Calculated properties

Crystal, Space group, Case, Theory, Remark, Result, lab value
PbHOBr, P63mc, -, DFT (LDA), -, ΔEf -1.27 eV/atom, -
Cu₃AsTe₄, I4̄2m, +1% uniaxial deformation along [100], DFT-HSE06, -, computed bandgap 0.00 eV, -
Zn₂KRbF₆, Fm3̄m, -, DFT-HSE06, -, computed bandgap 6.26 eV, -
InScYN₃, P2/m, -, DFT-HSE06, -, computed bandgap 2.13 eV, -
MgSiO₃ (magnesium metasilicate), C2/m, -, DFT-r2SCAN, -, mh* (harmonic average over directions) 2.584 m_e; GH 94.38 GPa; isotropic Young's modulus in the Voigt–Reuss–Hill (VRH) scheme 232.6 GPa; ν (Hill average) 0.232; longitudinal acoustic velocity (polycrystalline average) 8.980 km/s, "MgSiO3 (Pbca): Poisson's ratio = 0.215 (295 K, Voigt-Reuss-Hill average of measured elastic constants); MgSiO3 (bridgmanite, Pnma): shear modulus = 184.2 GPa; MgSiO3 (perovskite, Pnma): longitudinal speed of sound = 10.94 km/s (298 K); MgSiO3 (phase not stated): Young's modulus = 90 GPa (ceramic)"
HfCu₂Ba₂Se₃S₂, C2/m, -, DFT-PBEsol, -, atomic volume 22.9 Å³ per atom, -
AlVNb, Imma, -, PET-OMat-S (machine-learned potential), without LO-TO splitting, highest Γ-point phonon frequency 484 1/cm, -
ZrS2Br2, C2/m, -, r²SCAN+D3(BJ), -, minimum optical phonon frequency ω_min at the Γ point (imaginary modes negative) 63.13 1/cm, -
GaIn₂La₃, P3̄m1, -, MACE-MPA-0 (machine-learned potential), -, atomic volume 29.6 Å³ per atom, -
D022-Al₃Mg, -, -, DFT (LDA), -, computed bandgap 0.00 eV, -
Mg2LaHgP3, P63/mmc, -1.2% uniaxial strain along [11-20], DFT-PBEsol, -, atomic volume 23.4 Å³ per atom, -
Sr₂GeO₄ (strontium orthogermanate), P2₁/c, -, DFT-r2SCAN, -, minimum optical phonon frequency ω_min at the Γ point (imaginary modes negative) 65.58 1/cm; mean clamped-ion dielectric constant 3.221; orientationally averaged refractive index in the long-wavelength limit 1.795, -
TlAlF₄ (thallium tetrafluoroaluminate), P4/mmm, -, DFT-r2SCAN, -, ΔEf -3.26 eV/atom, -
Zn₂Sc, P6/mmm, -, DFT-HSE06, -, atomic volume 17.6 Å³ per atom, -
Ca₃S₂Te, P3̄m1, biaxially strained by -2.25% in the (0001) plane, r²SCAN+D4, -, strain energy per atom 8.941 meV atom⁻¹; avg. in-plane stress (+ = tension) -2.474 GPa, -
Hg₂Na₂TeSe, C2/m, -, r²SCAN+SOC, -, atomic volume 30.9 Å³ per atom, -
GaLi₂O₂F, P3̄m1, -, DFT-r2SCAN, -, isotropic average of the lattice thermal conductivity tensor at 300 K 9.569 W m-1 K-1; lattice contribution to the thermal conductivity normal to the c axis at 300 K 12.46 W m-1 K-1; κL along the c axis at 300 K 3.783 W m-1 K-1; mean κ_lat of the monoisotopic crystal at T = 300 K 9.668 W m-1 K-1, -
MgCsP, P4/nmm, -, WC, -, computed lowest direct bandgap 1.367 eV, -
HgCd₂Se₂Te, P3m1, -, r²SCAN-L, doubtful: it includes the strain energy of another functional's geometry, ΔEf -0.48 eV/atom, -
SnAgSc₂, Fm3̄m, -, rev-vdW-DF2, -, ΔEf -0.48 eV/atom, -
V₂InYO₈, I4̄, -, DFT-PBEsol, -, bulk elastic modulus 157 GPa, -
AlPOTeSe₂, P1, -, DFT-r2SCAN, -, cell length a 5.479 Å; length of lattice vector b 5.879 Å; length of lattice vector c 6.220 Å; mass density 3.809 g cm⁻³; average nearest-neighbor distance 1.964 Å, -
GaInAg₂Se₂Te₂, C2, biaxially strained by +3% in the (001) plane, PET-OMAD-S+D3(BJ) (machine-learned potential), -, strain energy per atom 11.43 meV atom⁻¹; avg. in-plane stress (+ = tension) 2.240 GPa, -
Rb2HgSiSe4, I-42m, on the lattice of K2HgSiSe4, HISS, -, minimum optical phonon frequency ω_min at the Γ point (imaginary modes negative) 39.34 1/cm, -
Zn₂OS, I4̄2d, "(100) biaxial strain, ε∥ = -3.6%, ε⊥ = 0", DFT-PBEsol, doubtful: two programs disagree under PBEsol, strain energy per atom 33.68 meV atom⁻¹, -
GaV₃O₆, R3, -, DFT-r2SCAN, -, minimum optical phonon frequency ω_min at the Γ point (imaginary modes negative) -317.1 1/cm, -
Sn₂CaSrO₆, Imm2, -, HSE06+BSE, -, 589 nm refractive index with excitonic contributions included 2.046, -
Mo₆SiAs, Pm3̄, -, DFT-PBEsol, -, ΔEf -0.23 eV/atom, -
Ni₅SbTe₂, I4/mmm, at p = 2 GPa, TM, -, "near-Fermi-level density of states (DOS, window half-width ≈ 0.2 eV) 0.690 states/eV per atom", -
Zn₂MgO₃, P3m1, at p = 5 GPa, PBE0, -, computed bandgap 3.76 eV, "Zn2MgO3 (alloy, P63mc): band gap = 3.99 eV (film, optical transmission)"
SnCdNa₂Te₄, I4̄, -, TASK, -, computed bandgap 2.17 eV, -
GaZnRhIr, F4̄3m, biaxially strained by +3% in the (110) plane, DFT-HSE06, -, atomic volume 14.0 Å³ per atom, -